Computed values

With CHGNet 0.3.0 (machine-learned potential), we obtain for TiTaO4 [I-4m2] (remark: without LO-TO splitting) a highest optical phonon frequency at Γ of 435 cm-1.
Calculations on ordered Sc0.8In0.2N [R-3m] with DFT-LDA (remark: without LO-TO splitting) yield a highest optical phonon frequency at Γ of 651 cm-1.
With DFT (PBE), we obtain for ordered In0.5Ga0.5N [P3m1] (remark: without LO-TO splitting) a highest optical phonon frequency at Γ of 619 cm-1.
Calculations on CaHBr [P4/nmm] ((001) plane strained biaxially by -1%) with revPBE+D3(BJ) (remark: doubtful: it relaxed to a cell whose proportions differ from the given one's by over 8%; without LO-TO splitting) yield a highest optical phonon frequency at Γ of 1028 cm-1.
With vdW-DF-cx, we obtain for ZrNbCN [P4/mmm] (uniaxially strained by -0.5% along [001]) (remark: without LO-TO splitting) a highest optical phonon frequency at Γ of 597 cm-1.
Calculations on VSi [Cmmm] (keeping the TiSi lattice) with AM05 (remark: without LO-TO splitting) yield a highest optical phonon frequency at Γ of 344 cm-1.
Calculations on ordered Ge0.5Si0.5O2 [I-4m2] (keeping the SnSiO4 lattice) with DFT (PBEsol) (remark: without LO-TO splitting) yield a highest optical phonon frequency at Γ of 719 cm-1.
With DFT-LDA, we obtain for Na2PtO2 [Immm] ((001) plane strained biaxially by -2.4%) (remark: without LO-TO splitting) a highest optical phonon frequency at Γ of 577 cm-1.
With PET-OMAD-S (machine-learned potential), we obtain for ScGaN2 [P3m1] (remark: without LO-TO splitting) a highest optical phonon frequency at Γ of 624 cm-1.
With EAM (force field), we obtain for CoNiCu [I4mm] (remark: without LO-TO splitting) a highest optical phonon frequency at Γ of 270 cm-1.
Measurements on ScN (Fm-3m) find a highest zone-centre phonon of 340.7 cm⁻¹ (film, spectroscopic ellipsometry). Calculations on rocksalt ScN [Fm-3m] ((001) plane strained biaxially by +4.5%) with DFT-LDA (remark: without LO-TO splitting) yield a highest optical phonon frequency at Γ of 397 cm-1.
With DFT (PBEsol), we obtain for rocksalt TiC [Fm-3m] (remark: without LO-TO splitting) a highest optical phonon frequency at Γ of 540 cm-1.